When tetragonal HfZrSi2O8 (space group I-4) ((001) plane strained biaxially by -2.4%) is calculated with optPBE-vdW, the cell volume per atom is 10 Å³/atom.
We ran r2SCAN on trigonal CaLaAu2As2 (space group P-3m1) and found that its cell volume per atom is 23 Å³/atom.
In the lab, CaBr2 (Pnnm) shows a volume of 32.74 Å³/atom (diffraction). When cubic CaBr2 (calcium bromide) (space group Fm-3m) is calculated with r2SCAN, the cell volume per atom is 30 Å³/atom.
When Sr2AlAsO6 (space group Fm-3m) (+1% uniaxial strain along [111]) is calculated with PBEsol, the cell volume per atom is 11 Å³/atom.
When orthorhombic Al4P3Sb (space group Amm2) (-1% strain applied along the [100] axis) is calculated with vdW-DF3-opt2, the cell volume per atom is 23 Å³/atom.
We ran r2SCAN on cubic TlKHgTe (space group F-43m) and found that its cell volume per atom is 34 Å³/atom.
When tetragonal Al6P5As (space group P-4m2) (-1.6% strain applied along the [001] axis) is calculated with r2SCAN, the cell volume per atom is 21 Å³/atom.
When BeMgSn2P4 (space group I-42m) is calculated with r2SCAN, the cell volume per atom is 22 Å³/atom.